With r2SCAN, we obtain for BaYCuTe3 [Cmcm, no. 63] an a-axis length of 4.437 angstrom, a lattice constant b of 14.93 angstrom, a c-axis lattice parameter of 11.43 angstrom, a density ρ of 5.901 g/cm3 and an average nearest-neighbor distance of 2.858 angstrom. When it is measured, a = 4.401, b = 14.706, c = 11.287 Å (diffraction, on the paper's own axes). With r2SCAN, we obtain for Ti8AgPdZn2 [I4/mmm] an a-axis length of 4.232 angstrom, a c-axis lattice parameter of 21.82 angstrom, a density ρ of 6.185 g/cm3, an average nearest-neighbor distance of 2.774 angstrom, a shortest Ag–X distance (X in the first shell) of 2.828 angstrom and a largest Ag–ligand distance in the first coordination shell of 2.993 angstrom.